Computed values

Crystal; Symmetry; System; Functional; Remark; Highest zone-center phonon frequency [cm-1]; experimental value
orthorhombic perovskite RbNbO3; -; -2.4% uniaxial strain along [001]; PBEsol; without LO-TO splitting; 556; -
ZrW2; Fd-3m; -; r2SCAN; without LO-TO splitting; 258; -
Li2SbNbO6; R-3; -; PET-OMat-S (machine-learned potential); without LO-TO splitting; 806; -
HfTaC2; P2/m; -; MACE-MPA-0 (machine-learned potential); without LO-TO splitting; 681; -
Mg4SSeTe2; P-42m; -0.5% biaxial strain in the (001) plane; PBEsol; without LO-TO splitting; 306; -
ordered Ge0.6Si0.4; R3m; -; MACE-MPA-0 (machine-learned potential); without LO-TO splitting; 389; -
antifluorite Mg2Sn; -; at 1 GPa; MACE-MPA-0 (machine-learned potential); without LO-TO splitting; 206; Mg2Sn (antifluorite, Fm-3m) at ambient pressure: highest zone-centre phonon = 221 cm⁻¹ (ceramic, 300 K, Raman spectroscopy)
Tl3Cu5O4; C2; -; SevenNet-l3i5 (machine-learned potential); "doubtful: it relaxed to a cell whose proportions differ from the given one's by over 8%; without LO-TO splitting"; 600; -
Cd2ZrSnO6; P4/mmm; -; MACE-MPA-0 (machine-learned potential); without LO-TO splitting; 758; -
ordered Mg0.5Zn0.5O; R-3m; -1.5% biaxial strain in the (0001) plane; PBE; without LO-TO splitting; 542; -
zinc-blende GaP; F-43m; -; PET-MAD-S 1.6 (machine-learned potential); without LO-TO splitting; 350; highest zone-centre phonon = 364.8 cm⁻¹ (far-infrared ellipsometry)
ordered In0.5Ga0.5S; -; free-standing 2D crystal, on the lattice of InGaSe2; MACE-MPA-0+D3(BJ) (machine-learned potential); without LO-TO splitting; 282; -